Calculated properties

NbF₄ (niobium(IV) fluoride) (space group I4/mmm), under biaxial strain of +2% in the (001) plane; HSE06+D3(BJ); DOS within ~0.2 eV of EF 0.281 states/eV per atom; E_strain 10.69 meV atom⁻¹; average of the two in-plane principal stresses (tension taken as positive) 6.021 GPa
CrNbTa₂W₆ (space group Amm2); DFT (PBEsol); DOS within ~0.2 eV of EF 0.453 states/eV per atom
Al₂MnPb (space group P6₃/mmc); DFT (PBEsol); DOS within ~0.2 eV of EF 0.890 states/eV per atom; spin polarisation of the electronic states near the Fermi level -21.50 %
Hf₃OZn (space group Cmcm); r²SCAN+rVV10; DOS within ~0.2 eV of EF 0.514 states/eV per atom
MgN₅Zr₄ (space group Immm), under biaxial strain of +1.5% in the (001) plane; AM05; DOS within ~0.2 eV of EF 0.256 states/eV per atom
L12 Ir₃Ti (space group Pm-3m), pressurized to 2 GPa; HISS; DOS within ~0.2 eV of EF 0.407 states/eV per atom; ⟨vF⟩ 6.246 10⁵ m/s
Cu₂Si₂U (space group P4/nmm), under biaxial strain of +1% in the (100) plane; DFT (r2SCAN); DOS within ~0.2 eV of EF 0.679 states/eV per atom; spin polarisation of the electronic states near the Fermi level 53.96 %; largest atomic spin magnetic moment 2.324 μ_B [measured: unstrained Cu2Si2U (I4/mmm): ordered moment 2 μB (for U, neutron powder diffraction)]
TiTaGe (space group I4/mmm); DFT (r2SCAN); DOS within ~0.2 eV of EF 0.516 states/eV per atom
La₂Ni₃ (space group Cmce); DFT-LDA; DOS within ~0.2 eV of EF 0.829 states/eV per atom
Ge₂Mn₃Zn (space group P6/mmm); WC; DOS within ~0.2 eV of EF 0.985 states/eV per atom; spin polarisation of the electronic states near the Fermi level 6.18 %; largest atomic spin magnetic moment 1.542 μ_B
PPd₂SnSr (space group I4mm), +2.4% biaxial strain parallel to (001), zero out-of-plane strain; MS2; DOS within ~0.2 eV of EF 0.440 states/eV per atom
CoMg₂Zn₃ (space group R-3m); r²SCAN+rVV10; DOS within ~0.2 eV of EF 0.475 states/eV per atom